First-principles data

We ran PET-OMAD-S (machine-learned potential) on ScSnN₂ (scandium tin nitride) (space group P4/mmm) and found that its elastic modulus C44 is 76.30 GPa, its Poisson's ratio (Voigt–Reuss–Hill average) is 0.267, its isotropic aggregate VP is 6.734 km/s, its polycrystalline shear wave velocity is 3.796 km/s and its elastic-constant Debye temperature TD is 542.9 K.

When Lu₂CN₂O₂ (space group P6₃/mmc) is calculated with DFT-PBEsol (remark: doubtful: the cell is unstable against strain in DFT), the elastic modulus C44 is 11.24 GPa and the Poisson's ratio (Voigt–Reuss–Hill average) is 0.398.

When Zn5CrNi2O8 (space group P4/mmm) is calculated with SevenNet-0 (machine-learned potential), the elastic modulus C44 is 46.37 GPa, the Poisson's ratio (Voigt–Reuss–Hill average) is 0.377, the isotropic aggregate VP is 5.883 km/s, the polycrystalline shear wave velocity is 2.611 km/s and the elastic-constant Debye temperature TD is 406.0 K.

When intermetallic Ta₄V₅ (space group I4/mmm) is calculated with PET-OMAD-S (machine-learned potential), the elastic modulus C44 is 17.45 GPa, the Poisson's ratio (Voigt–Reuss–Hill average) is 0.423, the isotropic aggregate VP is 4.178 km/s, the polycrystalline shear wave velocity is 1.530 km/s and the elastic-constant Debye temperature TD is 209.2 K.

We ran PET-OMat-S (machine-learned potential) on intermetallic GaCu₂Ag (space group P4/mmm) (on the lattice of AuCu2Ag) and found that its elastic modulus C44 is 51.39 GPa, its Poisson's ratio (Voigt–Reuss–Hill average) is 0.375, its isotropic aggregate VP is 3.712 km/s, its polycrystalline shear wave velocity is 1.662 km/s and its elastic-constant Debye temperature TD is 227.2 K.

As measured, GaN (P63mc) has a transverse speed of sound of 4.444 km/s (single crystal, average of measured single-crystal elastic constants) and a Debye temperature of 600 K (298 K). As measured, GaN (phase not stated) has a Vickers hardness of 12 GPa (298 K, load 2 N). As measured, GaN (wurtzite, P63mc) has a Poisson's ratio of 0.23 and a longitudinal speed of sound of 8 km/s. We ran GFN1-xTB (tight binding) on GaN (gallium(III) nitride) (space group P4₂/mnm) and found that its elastic modulus C44 is 42.22 GPa, its Poisson's ratio (Voigt–Reuss–Hill average) is 0.291, its empirical-model Hv is 6.634 GPa, its isotropic aggregate VP is 5.398 km/s, its polycrystalline shear wave velocity is 2.933 km/s and its elastic-constant Debye temperature TD is 408.0 K.

We ran PET-OMat-S (machine-learned potential) on MgMnIn₄Se₈ (magnesium manganese indium selenide) (space group R3m) (remark: not the ground state) and found that its elastic modulus C44 is 13.81 GPa, its Poisson's ratio (Voigt–Reuss–Hill average) is 0.347, its isotropic aggregate VP is 3.723 km/s, its polycrystalline shear wave velocity is 1.801 km/s and its elastic-constant Debye temperature TD is 201.8 K.

When LuAlSi₂ (lutetium aluminum silicide) (space group P-3m1) is calculated with MACE-MPA-0 (machine-learned potential), the elastic modulus C44 is 56.88 GPa, the Poisson's ratio (Voigt–Reuss–Hill average) is 0.316, the isotropic aggregate VP is 4.945 km/s, the polycrystalline shear wave velocity is 2.564 km/s and the elastic-constant Debye temperature TD is 322.1 K.

When intermetallic MnCo₇ (space group Im-3m) is calculated with DFT-PBEsol, the elastic modulus C44 is 144.7 GPa, the max. atomic spin moment ms is 2.887 μ_B and the Poisson's ratio (Voigt–Reuss–Hill average) is 0.357.

We ran DFT-PBEsol on K₂I₃BrF₂ (space group I4mm) and found that its elastic modulus C44 is -3.67 GPa.

We ran WC on KIF (space group I4/mmm) and found that its elastic modulus C44 is -3.16 GPa.

When Ti4MnPd3 (space group P4/mmm) is calculated with PET-OMat-S (machine-learned potential), the elastic modulus C44 is 56.66 GPa, the Poisson's ratio (Voigt–Reuss–Hill average) is 0.367, the isotropic aggregate VP is 5.205 km/s, the polycrystalline shear wave velocity is 2.382 km/s and the elastic-constant Debye temperature TD is 323.1 K.